First-principles data

Ni$_{2}$CoAl$_{3}$ (space group P3m1) | MACE-MPA-0 (machine-learned potential) (remark: without LO-TO splitting) | highest zone-center phonon: 340 cm-1
TlAlPo$_{2}$ (space group I4/mcm), ε$_{biax}$ = +4.5% in the (001) plane | PBEsol | energy relative to the unstrained cell: 16.02 meV/atom | mean in-plane stress, positive in tension: 1.692 GPa
LiAg$_{2}$Cl$_{3}$ (space group Fmmm) | r²SCAN | median energy of the optical transitions: 8.728 eV
RbKNaP (space group P6$_{3}$mc) | PET-MAD-S 1.6 (machine-learned potential) | bulk modulus: 16 GPa
In$_{2}$AlBN$_{4}$ (space group Pm) | HSE06 | computed smallest direct gap: 1.983 eV
Ga5Al2P4Sb3 (space group R3m) | r²SCAN | formation energy: -0.3 eV/atom
BiS (bismuth monosulfide) (space group P-3m1), shear strain of +3.6% between the [1-100] and [0001] directions | rev-vdW-DF2 | energy relative to the unstrained cell: 2.692 meV/atom | shear stress: 0.897 GPa
Ru$_{2}$Co$_{7}$Ni (space group P3m1), at 20 GPa | PBEsol | magnetic moment: 0.9 μB/atom
HfTaRu2O8 (space group C2/m) | MGGAC | density of states within about 0.4 eV of the Fermi level: 0.246 states/eV per atom | spin polarisation near the Fermi level: -92.82 % | largest spin moment on one atom: 1.200 μB
Ag3Cu3Sn2 (space group R3m), at 6 GPa | PBEsol | density of states within about 0.2 eV of the Fermi level: 0.212 states/eV per atom
BeMn$_{3}$Te$_{4}$ (space group P-4m2), +2.25% [110] uniaxial strain | SevenNet-l3i5 (machine-learned potential) | volume: 30 Å³/atom
ZnAl$_{2}$S$_{2}$TeSe (space group P1) | SevenNet-l3i5 (machine-learned potential) | bulk modulus: 40 GPa
Ni5GeSi (space group P4/mmm), -1% biaxial strain in the (110) plane | PBEsol | volume: 11 Å³/atom
La$_{2}$Ir$_{5}$PtCd (space group Cm), at 5 GPa | PBEsol | volume: 18 Å³/atom
AlW3 (space group Immm) | MS1 | density of states within about 0.2 eV of the Fermi level: 0.638 states/eV per atom | mean Fermi velocity: 4.231 10⁵ m/s
B$_{3}$N$_{2}$As (space group R32) | HISS | computed band gap: 2.3 eV
NiAg$_{4}$Al$_{5}$ (space group P3m1), ε$_{biax}$ = -3% in the (0001) plane, all other strains zero | PBEsol | density of states within about 0.2 eV of the Fermi level: 0.361 states/eV per atom | energy relative to the unstrained cell: 23.34 meV/atom | mean in-plane stress, positive in tension: -8.709 GPa
CdFe3N4 (space group Pc) | PBEsol | volume: 10 Å³/atom
InAsSTe$_{2}$ (space group Imm2) | vdW-DF-C09 (remark: doubtful) | density of states within about 0.2 eV of the Fermi level: 0.373 states/eV per atom
AgAlSe$_{2}$ (silver aluminum selenide) (space group P-4m2) | PBEsol (remark: doubtful: it relaxed to a cell whose proportions differ from the given one's by over 8%) | volume: 24 Å³/atom [observed: AgAlSe2 (I-42d): volume = 23.83 Å³/atom (diffraction)]
LaYSbBi (space group R3m) | r²SCAN | volume: 33 Å³/atom
Ge$_{5}$Si$_{8}$C (space group R3m) | PBEsol | formation energy: 0.2 eV/atom
RuGaCl$_{6}$ (space group R-3), ε$_{biax}$ = +1.5% in the (0001) plane | HSE06 | lattice constant a: 6.113 Å | lattice constant c: 15.89 Å | density: 3.716 g/cm³ | mean distance to the nearest neighbour: 2.376 Å | shortest distance from Ga to its first shell of neighbours: 2.400 Å | longest distance from Ga to its first shell of neighbours: 2.400 Å
Y$_{2}$CoIr$_{2}$Rh (space group C2/m) | PBEsol | volume: 17 Å³/atom
PbGe$_{2}$Te$_{3}$ (space group P2$_{1}$/m) | BLYP (remark: doubtful: it includes the strain energy of another functional's geometry) | formation energy: 0.0 eV/atom
MnNi$_{7}$ (space group Fm-3m) | HSE06 | volume: 11 Å³/atom
ordered Sn$_{0.25}$Ge$_{0.5}$Si$_{0.25}$C (space group I-42m) | GLLB-SC | computed band gap: 2.5 eV
ScAu$_{2}$O$_{4}$ (space group I4$_{1}$/a) | r²SCAN | formation energy: -1.4 eV/atom
Rh$_{7}$Sn$_{3}$ (space group C2/m) | MS-PBEl (remark: doubtful: it includes the strain energy of another functional's geometry) | formation energy: -0.3 eV/atom
CsGeSbBr$_{6}$ (space group P312) | evGW0@PBEsol | computed band gap: 4.3 eV
Pu4BiP3 (space group Pm-3m) | rVV10 | volume: 26 Å³/atom
Ru$_{3}$Co$_{2}$Ga$_{5}$ (space group R-3m) | PBEsol | density of states within about 0.2 eV of the Fermi level: 0.639 states/eV per atom